DFT results

| compound | symmetry | case | theory | remark | calculated E_g [eV] | experiment |
|---|---|---|---|---|---|---|
| sphalerite-type cadmium(II) selenide | - | - | GW (G0W0 from PBE) | - | 1.27 | band gap 1.7 eV (sphalerite, 300 K, direct) |
| Na2Au2TeSe | P4mm | at 1.5 GPa | PBEsol0 | doubtful: the k-mesh, or the interpolation on it, may be too coarse | 0.68 | - |
| MgNiFe4O8 | R3m | -0.8% biaxial strain in the (0001) plane | LDA+U | not the ground state | 1.18 | MgNiFe4O8 (alloy, Fd-3m): band gap 1.92 eV (nanostructure, UV-visible spectroscopy) |
| MgSr2TeO6 | Fm-3m | on the lattice of MgBa2TeO6 | PBE | - | 1.72 | - |
| GaAlN2 | R-3m | - | LDA | - | 1.87 | - |
| ordered GeS₀.₂₅Se₀.₇₅ | No. 6 | -1% (001) biaxial strain | HSE06@PBE | - | 0.96 | GeS0.25Se0.75 (alloy, Pnma): band gap 1.27 eV (nanostructure, diffuse reflectance) |
| SiGe3C4 | P-43m | -1% uniaxial strain along [001] | r2SCAN+D3(BJ) | - | 1.91 | - |
| InAl₂P₃ | No. 36 | -2.25% (001) biaxial strain | GLLB-SC | doubtful: the k-points may have missed a band edge, or a crossing of bands | 2.99 | - |
| Bi₃InS₃Se₃ | No. 160 | +1% (001) biaxial strain | PBE0 | - | 1.49 | - |
| CdSiMoO₆ | No. 149 | - | TPSS | - | 1.89 | - |
| silicon dioxide (SiO₂) | No. 92 | under 4 GPa pressure | vdW-DF | - | 5.81 | SiO2 (phase not stated) at ambient pressure: band gap 9.0 eV (indirect) |
| barium fluorogermanate (BaGeF₆) | No. 166 | +1.6% (0001) biaxial strain | HSE06 | - | 7.90 | - |
| GeSb₂STe₃ | - | two-dimensional (2D) nanosheet | HSE03 | - | 0.52 | - |
| Mg₂ZnO₃ | No. 139 | - | PBEsol | - | 2.33 | - |
| ordered Na₀.₅Li₀.₅BF₄ | No. 38 | -0.5% (010) biaxial strain | HSE06@PBE | - | 10.53 | - |
| ordered WS₀.₂₅Se₁.₅Te₀.₂₅ | No. 8 | - | HSE06@PBE | - | 1.27 | - |
| Hg5SSe3Te | Imm2 | - | LDA | - | 0.00 | - |
| Cu₃In | No. 164 | - | PW91 | - | 0.00 | - |
| Zr₃Ge₃N₈ | No. 166 | - | PBEsol | - | 1.12 | - |
| zinc(II) oxide (ZnO) | No. 216 | +3% (111) biaxial strain | GW (G0W0 from PBE) | - | 1.43 | unstrained ZnO (zinc blende, F-43m): band gap 3.27 eV |
| GeSiN₂O | No. 8 | -2.4% (001) biaxial strain | PBE0 | - | 6.40 | - |
| LaCdGe | No. 187 | - | PBEsol | - | 0.00 | - |
| β-YDS | - | - | HSE06@PBE | - | 6.57 | - |
| hexagonal boron nitride | - | - | GW (G0W0 from PBE) | - | 5.09 | band gap 5.95 eV (hexagonal, single crystal, direct, estimated from experiment) |
| FeB-type titanium monosilicide | No. 62 | +3% (010) biaxial strain | SCAN | - | 0.00 | unstrained TiSi (Pnma): band gap 0 eV (metallic, no gap) |
| half-Heusler TiCoAs | F-43m | +1.5% shear strain between [001] and [110] | LDA | - | 1.31 | - |
| ordered GaP₀.₇₅As₀.₂₅ | No. 160 | - | PBEsol | - | 1.22 | GaP0.75As0.25 (alloy, F-43m): band gap 2.12 eV (300 K, indirect, single-crystal epitaxial film, optical measurement) |
| Ga₅AlP₆ | No. 8 | sheared by +2.25% between the [001] and [010] axes | HSE06@PBE | - | 2.17 | - |
| LaLuAl2O6 | P4/mmm | at 6 GPa | PBE0@PBE | - | 5.67 | - |
| AgGeN | No. 186 | - | PW91 | - | 0.00 | - |
| GeSiO4 | P-6m2 | at 4 GPa | PBE0 | - | 7.26 | - |
| Al6P5As | P-4m2 | - | PBE0@PBE | - | 2.75 | - |